MS2 predicts that wurtzite zinc selenide has a volume of 23 Å³ per atom. As measured, ZnSe (P63mc) has a volume of 22.39 Å³/atom (diffraction).
DFT-LDA gives CaCd2P2 [#164] (ε_biax = +2.4% in the (0001) plane) a volume of 22 Å³ per atom. In the lab, unstrained CaCd2P2 (P-3m1) shows a volume of 22.28 Å³/atom (diffraction).
PET-OMAD-S (machine-learned potential) predicts that Ti3Pt [#223] has a volume of 15 Å³ per atom. As measured, it has a volume of 15.91 Å³/atom (diffraction).
GGA-PBEsol gives NiAs-type TiAs [P63/mmc] a volume of 17 Å³ per atom.